Simulation summary

Within GGA-PBEsol, MgCd2SeTe2 (P3m1) (-0.8% uniaxial strain along [1-100]) (remark: without LO-TO splitting) is found to have an ω_max(Γ) of 246 1/cm.
TiW (Cmmm, no. 65) (-3% [010] uniaxial strain) was studied in PET-MAD-S 1.6 (machine-learned potential) (remark: without LO-TO splitting), where its ω_max(Γ) equals 225 1/cm.
CuAlTe2 (P3m1, no. 156) (ε_biax = +1% in the (0001) plane) was studied in LDA (remark: without LO-TO splitting), where its ω_max(Γ) equals 344 1/cm.
A nanosheet of TiSe2 (in the SnSe2 lattice) was studied in MACE-MPA-0 (machine-learned potential) (remark: without LO-TO splitting), where its ω_max(Γ) equals 219 1/cm.
MnFeC2O6 (R-3, no. 148) was studied in PET-OMat-S (machine-learned potential) (remark: without LO-TO splitting), where its ω_max(Γ) equals 1372 1/cm.
Bi2RuFeO6 (R3, no. 146) was studied in PET-OMat-S (machine-learned potential) (remark: without LO-TO splitting), where its ω_max(Γ) equals 609 1/cm.
Within GGA-PBE, SnWO5 (Pm) (remark: without LO-TO splitting) is found to have an ω_max(Γ) of 844 1/cm.
Within GGA-PBE, RbNa3O2 (P6/mmm, no. 191) (remark: without LO-TO splitting) is found to have an ω_max(Γ) of 278 1/cm.
Within r²SCAN+D3(BJ)-ATM, Hf3Ge3N8 (Imm2, no. 44) (remark: without LO-TO splitting) is found to have an ω_max(Γ) of 887 1/cm.
Within MACE-MPA-0+D3(BJ) (machine-learned potential), YTaO4 (I-4m2) (remark: without LO-TO splitting) is found to have an ω_max(Γ) of 681 1/cm. Measurements on YTaO4 (C2/c) find a highest zone-centre phonon of 825 cm⁻¹ (powder, Raman at room temperature).
Ta5C2N3 (R-3m, no. 166) was studied in PET-OMat-S (machine-learned potential) (remark: without LO-TO splitting), where its ω_max(Γ) equals 612 1/cm.
Within PET-MAD-S 1.6 (machine-learned potential), Co2GaAl (P4/mmm, no. 123) (ε_biax = +2% in the (110) plane) (remark: without LO-TO splitting) is found to have an ω_max(Γ) of 367 1/cm.
Within GGA-PBEsol, Rh2Ni (P-3m1) (remark: without LO-TO splitting) is found to have an ω_max(Γ) of 268 1/cm.
Within EAM (force field), WCo3PtPd3 (P-4m2, no. 115) (remark: without LO-TO splitting) is found to have an ω_max(Γ) of 243 1/cm.
Cd4Hg4S7Se (Pm, no. 6) was studied in SevenNet-0 (machine-learned potential) (remark: without LO-TO splitting), where its ω_max(Γ) equals 270 1/cm.
Within GGA-PBEsol, defect chalcopyrite HgGa2Se4 (I-4) (+0.75% uniaxial strain along [001]) (remark: without LO-TO splitting) is found to have an ω_max(Γ) of 254 1/cm.
Within MACE-MPA-0 (machine-learned potential), In2RuFeO6 (R3, no. 146) (remark: without LO-TO splitting) is found to have an ω_max(Γ) of 547 1/cm.
Within vdW-DF2, InC (P63/mmc) (remark: doubtful: it relaxed to a cell whose proportions differ from the given one's by over 8%; without LO-TO splitting) is found to have an ω_max(Γ) of 434 1/cm.
CdZnS2 (P3m1) (on the lattice of CdZnSe2) was studied in GGA-PBEsol (remark: without LO-TO splitting), where its ω_max(Γ) equals 263 1/cm.
TaNbN2 (Pmm2, no. 25) was studied in MACE-MPA-0 (machine-learned potential) (remark: without LO-TO splitting), where its ω_max(Γ) equals 582 1/cm.
Within GGA-PBEsol, PbGe3O8 (Cmmm, no. 65) (in the PbSn3O8 lattice) (remark: without LO-TO splitting) is found to have an ω_max(Γ) of 597 1/cm.
Within PET-OMAD-S (machine-learned potential), TiHfS4 (Cmmm, no. 65) (remark: without LO-TO splitting) is found to have an ω_max(Γ) of 408 1/cm.
InGaZnO4 (R3m, no. 160) was studied in CHGNet 0.3.0 (machine-learned potential) (remark: without LO-TO splitting), where its ω_max(Γ) equals 569 1/cm.
Within PET-OMat-S (machine-learned potential), TaNbC2 (P-6m2, no. 187) (remark: without LO-TO splitting) is found to have an ω_max(Γ) of 658 1/cm.